Computed values

| Crystal | Symmetry | System | measured | Functional | Result |
|---|---|---|---|---|---|
| Mn4GaGe3 (manganese gallium germanide) | R3 | +2.4% (10-10) biaxial strain | - | DFT (PBEsol) | unit-cell edge length c 8.413 Å; calculated density 8.006 g/cm³; average nearest-neighbor distance 2.400 Å; shortest Ge–neighbor distance in the first coordination shell 2.357 Å; longest Ge–neighbour distance in the first coordination sphere 3.003 Å; ε⊥ (normal to the (10-10) plane) -1.837 % |
| Cs2GeClBr3 | Immm | - | - | DFT-LDA | refractive index at 589 nm 2.289; refractive index at 193 nm 1.822; extinction coefficient at 193 nm 0.721 |
| Ag4Ge2S4TeSe | Cm | -1% (001) biaxial strain | - | PET-MAD-S 1.6 (machine-learned potential) | mean atomic volume 24.2 Å3/atom |
| ε-bismuth trioxide | - | +2% [100] uniaxial strain | - | TM | optical transition energy (median) 5.758 eV |
| W2VSnSe8 (tungsten vanadium tin selenide) | P3m1 | in the W2VSnS8 lattice | - | HSE06 hybrid DFT | calculated Eg 0.00 eV |
| Pt2Ge (platinum germanide) | P63/mmc | - | - | PET-OMat-S (machine-learned potential) | mean atomic volume 16.0 Å3/atom |
| MgSc3Pt2 | P4/mmm | - | - | DFT (PBEsol) | heat of formation -0.84 eV atom⁻¹ |
| Cd4S3Se | Pm | - | - | r2SCAN meta-GGA | calculated Eg 1.38 eV |
| CaB2GeO6 | R-3 | - | - | MACE-MPA-0 (machine-learned potential) | elastic stiffness constant C44 47.39 GPa; Poisson's ratio νH in the Hill approximation 0.268; longitudinal wave speed cL in a polycrystal 7.625 km s⁻¹; polycrystalline transverse sound velocity 4.293 km s⁻¹; Debye temperature ΘD from the average sound velocity 652.6 K |
| Ga4Se3S | P63mc | - | - | M06-2X | calculated direct gap Eg,dir 4.705 eV |
| C40H24S2 | P-1 | under 3 GPa pressure | C40H24S2 (P-1): optical gap = 1.81 eV (film, UV-vis absorption onset) | HSE06+D3(BJ) | calculated direct gap Eg,dir 0.946 eV |
| BFO | P4mm | +3% [100] uniaxial strain | - | rev-vdW-DF2 | CBM effective mass 1.85 m₀ |
| NiRu3Co2 | Amm2 | +4.5% biaxial strain in the (100) plane, other dimensions held | - | r2SCAN meta-GGA | average nearest-neighbor distance 2.594 Å; shortest Ru–neighbor distance in the first coordination shell 2.593 Å; longest Ru–neighbour distance in the first coordination sphere 2.813 Å |
| Pt-In compound Pt2In | I4/mmm | under 15 GPa pressure | - | PET-MAD-S 1.6 (machine-learned potential) | mean atomic volume 15.5 Å3/atom |
| Mo-Pd compound MoPd4 | I4/m | +3% biaxial (001) strain at constant perpendicular cell length | - | r2SCAN meta-GGA | average nearest-neighbor distance 2.758 Å; shortest Pd–neighbor distance in the first coordination shell 2.758 Å; longest Pd–neighbour distance in the first coordination sphere 2.965 Å |
| CeNiSi (cerium nickel silicide) | P63/mmc | - | - | HSE06 hybrid DFT | calculated direct gap Eg,dir 0.535 eV |